Computed values

- Zr2N2O (space group Pm, #6): MACE-MPA-0 (machine-learned potential) formation energy per atom -2.05 eV per atom
- CuWO3 (space group Pm-3m, #221): GGA-PBEsol lowest Γ-point phonon frequency excluding acoustic modes (imaginary reported as negative) -78.40 1/cm
- BiSbGa2Te6, sheet: GLLB-SC hole effective mass (harmonic mean over directions) 0.944 m0
- AuGaO2 (space group P4mm, #99): SevenNet-l3i5 (machine-learned potential) (remark: doubtful: it includes the strain energy of another functional's geometry) formation energy per atom -0.36 eV per atom
- InSbS3 (space group R3m, #160): PBE+D3(BJ) formation energy per atom -0.50 eV per atom
- CuAu-ordered AlGaAs2 (space group P-4m2, #115): GGA-PBE volume 23.7 A^3/atom
- SnSiO4 (space group I-4m2): GGA-PBE electron effective mass 0.28 m0
- rhombohedral BaTiO3 (space group R3m), -2.4% biaxial strain in the (0001) plane: rigid-ion Morse (force field) (remark: doubtful) volume 12.4 A^3/atom; vs measured: unstrained BaTiO3 (R3m): volume 12.84 Å³/atom (diffraction)
- InGaAlAs3 (space group P3m1), on the lattice of InGaAlSb3: MACE-MPA-0 (machine-learned potential) bulk modulus 19 GPa
- MoSTe, two-dimensional crystal, both in-plane lattice constants changed by +1.5%: GGA-PBEsol strain energy Es 5.524 meV atom⁻¹, mean in-plane stress (σxx + σyy)/2 (negative in compression) 1.958 N/m
- HfVNb2N4 (space group P2/m, #10), +1.6% equibiaxial strain in (100): r²SCAN electronic density of states near the Fermi level (within about 0.2 eV) 0.593 states/eV per atom, strain energy Es 7.196 meV atom⁻¹, average in-plane stress (tensile positive) 7.025 GPa
- rock-salt ZrS: GGA-PBE (remark: doubtful: it includes the strain energy of another functional's geometry) formation energy per atom -1.47 eV per atom